PET-OMAD-S (machine-learned potential) gives tetragonal zircon BiVO4 [I41/amd] a volume of 14.2 A^3/atom. In experiments on BiVO4 (I41/amd), the volume is 14.63 Å³/atom (diffraction).
r2SCAN+SOC predicts that orthorhombic Ru2Cu2Zn3Cd [Fmmm] ((001) plane strained biaxially by +1%) has a volume of 13.9 A^3/atom.
PBEsol+D3(BJ) predicts that monoclinic MgCdSi2Sb2P2 [C2] has a volume of 24.0 A^3/atom.
SevenNet-0 (machine-learned potential) gives cubic Laves phase LaCo2 a volume of 16.4 A^3/atom.
r²SCAN gives tetragonal BaFe2PAs [I4mm] (uniaxial [100] strain of -0.75%) a volume of 18.5 A^3/atom.
DFT-LDA predicts that monoclinic HfSnPt2Se8 [P2/m] (uniaxial [100] strain of +1.2%) has a volume of 22.0 A^3/atom.
r2SCAN+rVV10 predicts that orthorhombic SrPb2SiCl2 [Immm] has a volume of 30.8 A^3/atom.
r²SCAN gives Tl2ZnF4 [I4/mmm] a volume of 16.8 A^3/atom.
GGA-PBEsol gives Ta2GaC MAX phase [P63/mmc] (+2.4% biaxial strain in the (0001) plane) a volume of 14.3 A^3/atom.
HSE gives tetragonal Ba6InGaO10 [I-42m] ((001) plane strained biaxially by +1.5%) a volume of 18.0 A^3/atom.
HSE predicts that tetragonal Ta4N3 [I4/mmm] has a volume of 11.7 A^3/atom.
r2SCAN+D3(BJ) gives hexagonal TaWS4 [P-6m2] a volume of 18.5 A^3/atom.
PET-OMAD-S (machine-learned potential) predicts that PtPdSn4 [P4/mmm] has a volume of 22.3 A^3/atom.
DFT-LDA gives tetragonal BaCuSiGe2 [I4mm] a volume of 19.4 A^3/atom.
r²SCAN gives MoRu2Ni [P4/mmm] a volume of 13.2 A^3/atom.
r²SCAN predicts that tetragonal SrBaTi2N4 [P4mm] has a volume of 15.3 A^3/atom.
MACE-MPA-0 (machine-learned potential) predicts that trigonal WRu5N3 [P3m1] has a volume of 11.6 A^3/atom.
SevenNet-l3i5 (machine-learned potential) gives orthorhombic Ba2SiO4 [Fddd] a volume of 18.2 A^3/atom. Measurements on Ba2SiO4 (Pnma) find a volume of 15.84 Å³/atom (diffraction).
HSE12 gives tetragonal Co3GeAl2 [P4/mmm] (remark: doubtful) a volume of 11.7 A^3/atom.
MACE-MPA-0 (machine-learned potential) predicts that tetragonal BeCuAgGeS4 [I-4] has a volume of 18.8 A^3/atom.
PET-OMAD-S (machine-learned potential) predicts that HfO2 [Pca21] (+0.5% uniaxial strain along [100]) has a volume of 10.9 A^3/atom. When unstrained HfO2 (P21/c) is measured, the volume is 11.53 Å³/atom (diffraction).
DFT-LDA gives rhombohedral NaLi2Sb [R3m] a volume of 23.1 A^3/atom.
HSE predicts that MgPb2SnSe4 [C2/m] (at 3 GPa) has a volume of 25.4 A^3/atom.
BEEF-vdW gives LuAsTe [P4/nmm] a volume of 24.7 A^3/atom.
WC predicts that trigonal MgCd3S3Se [P3m1] ((0001) plane strained biaxially by -2.4%) has a volume of 24.7 A^3/atom.
EAM (force field) gives rhombohedral Ta4W [R-3m] a volume of 17.5 A^3/atom.
DFT-LDA gives RuAl2 [Fddd] a volume of 13.4 A^3/atom.
PET-OMat-S (machine-learned potential) gives orthorhombic Sn2Ge3SeTe4 [Imm2] a volume of 29.5 A^3/atom.
r²SCAN gives cubic Rb2NaIrF6 [Fm-3m] a volume of 15.4 A^3/atom.
DFT-LDA gives tetragonal PdNiGe [P4/nmm] (uniaxial [001] strain of -0.5%) a volume of 12.9 A^3/atom.
SevenNet-0 (machine-learned potential) gives bcc Nb ((001) plane strained biaxially by -1%) a volume of 18.2 A^3/atom. Experiment gives unstrained Nb (Im-3m) a volume of 17.98 Å³/atom (diffraction).
r²SCAN gives V4ZnAlN2 [P-6m2] a volume of 11.5 A^3/atom.